DFT results

rhombohedral Ba2SiAl (space group No. 160) by DFT (PBEsol) → K_0 23 GPa
MoO3-II, [001] axis strained uniaxially by +0.75% by r2SCAN+rVV10 (remark: without LO-TO splitting) → highest Γ-point phonon frequency 1049 cm-1 [experimental value: unstrained MoO3 (orthorhombic alpha, Pnma): highest zone-centre phonon = 994 cm⁻¹ (powder, micro-Raman)]
tetragonal YZrIr2Al (space group No. 119), +2.4% strain along the [001] axis, no transverse cell relaxation by HSEsol+SOC → calculated band-gap energy 0.0 eV
LuCoZn (space group Imma) by PET-OMat-S (machine-learned potential) → cell volume per atom 16 Å3/atom
tetragonal Ta3Nb2 (space group No. 139) by DFT (r2SCAN) → formation energy 0.0 eV/atom
Cu2CdGeSeTe3 (space group Cm) by SG4 → near-Fermi-level density of states (DOS, window half-width ≈ 0.2 eV) 0.048 states/eV per atom
tetragonal LuAgO (space group No. 129) by DFT (r2SCAN) (remark: without LO-TO splitting) → highest Γ-point phonon frequency 574 cm-1
tetragonal Fe4ZrSi3 (space group No. 123) by DFT (r2SCAN) → crystal density 7.201 g/cm³, average nearest-neighbor distance 2.430 angstrom, a-axis lattice constant 4.001 angstrom, cell parameter along the c axis 5.747 angstrom, avg. NN distance at the Zr site (8 neighbors) 2.534 angstrom